{"compound": "Ga2IrBa", "space_group": "P63/mmc, hexagonal", "system": "Ga-site Zn (Zn_Ga), substituted fraction x = 1/16", "method": "DFT-PBEsol", "substitution energy E_sub [eV]": 0.6}
{"compound": "Y3RuNi2", "space_group": "P4/mmm", "system": "(101) surface, 12.7 Å film", "method": "DFT (LDA)", "calculated energy band gap [eV]": 0.0}
{"compound": "SiC2N4", "space_group": "Pn-3m, cubic", "system": "C-site Li (Li_C), substituted fraction x = 1/16", "method": "N12", "remark": "doubtful: it includes the strain energy of another functional's geometry", "substitution energy E_sub [eV]": 5.5}
{"compound": "(100) Ni2Co2Ru surface", "space_group": "C2/m, monoclinic", "system": "10.8 Å thick film", "method": "DFT-r2SCAN", "remark": "doubtful", "vacuum work function [eV]": 4.8}
{"compound": "Ca3V2O8", "space_group": "C2/m", "system": "Te substituting for Ca (site 2 of 2), 1 in 12", "method": "r2SCAN+rVV10", "remark": "doubtful", "calculated largest eigenvalue gap in the neighborhood of the Fermi level [eV]": 1.279, "experiment": "undoped Ca3V2O8 (R3c): band gap = 3.55 eV (powder, UV-vis diffuse reflectance)"}
{"compound": "Ga2V3HfN2", "space_group": "P3m1, trigonal", "system": "neutral Ga monovacancy (v_Ga) (next to 6 Ga, 3 Hf and 3 V), calculated in a cell of 32 atoms", "method": "r2SCAN-L", "D(E) averaged from about 0.4 eV below to about 0.4 eV above EF [states/eV per atom]": 0.748}
{"compound": "(11-20) Zr2BTe surface", "space_group": "P63/mmc, hexagonal", "system": "5.4 Å thick film", "method": "DFT-r2SCAN", "vacuum work function [eV]": 3.8}
{"compound": "CoAuIn2Sb2", "space_group": "R-3m, rhombohedral", "method": "r2SCAN+rVV10", "E_form [eV per atom]": 0.0}
{"compound": "(110) Gd2Ge2O7 surface", "space_group": "C2/m, monoclinic", "system": "11.1 Å thick film", "method": "DFT-r2SCAN", "electron affinity [eV]": 2.5}
{"compound": "YSc2ZrSb2", "space_group": "I4mm", "system": "(100) surface, 8.3 Å film", "method": "DFT-HSE06", "remark": "doubtful: it includes the strain energy of another functional's geometry", "E_surf [J/m^2]": 1.2}
{"compound": "modified spinel Zn2SiO4", "method": "WC", "remark": "doubtful: it includes the strain energy of another functional's geometry", "E_form [eV per atom]": -2.1, "experiment": "Zn2SiO4 (willemite, R-3): formation enthalpy = -1636.5 kJ/mol (298 K)"}
{"compound": "Ga3AlN2P2", "space_group": "Amm2", "system": "B substituting for Al, 1 in 4", "method": "r2SCAN+rVV10", "substitution energy E_sub [eV]": 2.4}
{"compound": "AgScSe2", "space_group": "P212121, orthorhombic", "method": "DFT-HSE06", "cell volume per atom [Å3/atom]": 22}
{"compound": "YRhPO", "space_group": "P4/nmm", "system": "(101) surface, 10.5 Å film", "method": "DFT-HSE06", "D(E) averaged from about 0.2 eV below to about 0.2 eV above EF [states/eV per atom]": 0.070}
{"compound": "YbNi2Si2", "space_group": "I4/mmm", "method": "HSE12", "D(E) averaged from about 0.4 eV below to about 0.4 eV above EF [states/eV per atom]": 0.450}
{"compound": "BiScSb2Se6", "space_group": "Cm, monoclinic", "system": "two-dimensional (2D) nanosheet, 2-layer stack", "method": "r2SCAN+D3(BJ)", "average electron effective mass [m0]": 0.23}
{"compound": "(10-10) ZrY2Mg6 surface", "space_group": "P6/mmm, hexagonal", "system": "7.7 Å thick film", "method": "WC", "vacuum work function [eV]": 3.1}
{"compound": "K2PbSeTe", "space_group": "P21/m", "system": "(010) surface, 6.8 Å film", "method": "HSEsol", "calculated energy band gap [eV]": 2.4}
{"compound": "In4AgNi", "space_group": "P4/mmm, tetragonal", "system": "neutral Ni monovacancy (V_Ni), vs. pure elements, 24 atoms/cell", "method": "DFT-r2SCAN", "formation energy E_f [eV]": 0.7}
{"compound": "Pt3Ti3Sc2Y", "space_group": "Amm2, orthorhombic", "method": "r2SCAN+D3(BJ)", "D(E) averaged from about 0.4 eV below to about 0.4 eV above EF [states/eV per atom]": 0.834, "alloy formation enthalpy from the P-62m parent compounds ScTiPt and YTiPt [meV per atom]": 5.006}
{"compound": "RuLa3", "space_group": "Pnma, orthorhombic", "system": "Ru-site Os (Os_Ru), substituted fraction x = 1/8", "method": "PET-OMat-S (machine-learned potential)", "substitution energy E_sub [eV]": 0.2}
{"compound": "Ca5Au4Ge", "space_group": "P4/mmm", "system": "(110) surface, 5.0 Å film", "method": "DFT-HSE06", "remark": "doubtful", "vacuum work function [eV]": 2.6}
{"compound": "ScTiNi4Al2", "space_group": "P4/mmm", "system": "W substituting for Ti, 1 in 4", "method": "DFT-PBEsol", "D(E) averaged from about 0.4 eV below to about 0.4 eV above EF [states/eV per atom]": 0.672}
{"compound": "SrPdNiGa5", "space_group": "Imm2", "system": "(010) surface, 10.7 Å film", "method": "PET-OMat-S (machine-learned potential)", "E_surf [J/m^2]": 0.8}